Computed values

- ScSnSbTe4 (space group R3m): HSE computed band gap 0.6 eV
- VF4 (space group P2_1/c): HSE computed band gap 3.6 eV
- GaRu2P (space group P4/mmm): HISS computed band gap 0.0 eV
- cubic Laves phase Cr2Nb, uniaxial [110] strain of +1.2%: HSE computed band gap 0.0 eV
- Al7Cu (space group Fmmm): MS-PBEl computed band gap 0.0 eV
- In2CuLiSe4 (space group I-42m): HSE computed band gap 1.4 eV [experiment: In2CuLiSe4 (alloy, I-42d): band gap 1.5 eV]
- PbZn2SeS3 (space group Cm), same cell size and shape as Zn2SnSeS3: PBEsol+D3 computed band gap 0.0 eV
- ScCsS2 (space group P6_3/mmc), uniaxial [1-100] strain of -4.5%: r²SCAN computed band gap 1.7 eV
- ZnIn2GeO6 (space group R-3), on the lattice of ZnIn2SiO6: DD-RSH-CAM computed band gap 4.7 eV
- BiMn2S (space group C2/m): GGA-PBEsol computed band gap 0.0 eV
- VIr3 (space group Pm-3m): HISS computed band gap 0.0 eV
- Cd2Zn4Te5Se (space group Cm): GW (G₀W₀@HSE06) computed band gap 2.0 eV